Q: What does GGA-PBE give for Mg substituting for Na in NaLiNb2O6 (space group R3) (1 in 4)?
A: The lattice constant a is 5.346 Å, the lattice constant c is 13.97 Å, the mean distance from the doped site to its 6 nearest neighbours is 2.170 Å and the change in volume per atom is -2.014 %.

Q: What does vdW-DF-cx give for an I dopant on a Te site (site 2 of 3) in trigonal W4Se5Te3 (space group P3m1) (1 of 9 replaced) (remark: doubtful)?
A: The net spin moment of the cell is 0.012 μB and the largest spin moment on one atom is 0.002 μB.

Q: What does GGA-PBE give for the (010) surface of FeB-type YNi (space group Pnma) (8.2 Å film)?
A: The computed band gap is 0.00 eV.

Task: estimate the PBE+D3(BJ) result for monoclinic InGa2AlS6 (space group Cm).
Answer: mean spacing of the layers 7.782 Å

Q: What does LDA give for an As dopant on a P site in cubic SrIrP (space group P213) (25% As doping)?
A: The density of states within about 0.4 eV of the Fermi level is 0.245 states/eV per atom.

Task: estimate the MACE-MPA-0 (machine-learned potential) result for rhombohedral Ti2CN(11-20) (space group R-3m) (d_slab = 6.0 Å).
Answer: surface energy 3.16 J/m²

Q: What does r²SCAN give for orthorhombic SnSiO4 (space group Pmn21)?
A: The hole mass (harmonic mean over directions) is 1.546 m_e.

Q: What does PBEsol+D3 give for a sheet of monoclinic Sn3SSe5 (space group Cm) (number of layers: 2)?
A: The hole mass (harmonic mean over directions) is 0.385 m_e.

Task: estimate the GGA-PBEsol result for W substituting for Hf (next to 6 Hf, 2 Y and 4 Zr) in YHf2Zr (space group Pmm2) (6.25% W).
Answer: density of states within about 0.4 eV of the Fermi level 0.991 states/eV per atom

Task: estimate the HSE06@PBE result for Si substituting for B in KBBF (KBe2BO3F2) (space group R32) (1 in 4).
Answer: computed widest gap near the Fermi level 3.056 eV, computed gap between filled and empty levels 3.014 eV, net spin moment of the cell 1 μB and largest spin moment on one atom 0.264 μB
Experimentally, undoped KBe2BO3F2 (R32) has an optical gap of 8.43 eV (UV absorption edge).

Q: What does BLYP give for orthorhombic SnGeO4 (space group Cmmm) (remark: doubtful: it includes the strain energy of another functional's geometry)?
A: The formation energy is -1.27 eV per atom.

Q: What does GGA-PBE give for orthorhombic TiTaAl2(110) (space group Pmmm) (d_slab = 4.6 Å)?
A: The density of states within about 0.2 eV of the Fermi level is 1.244 states/eV per atom.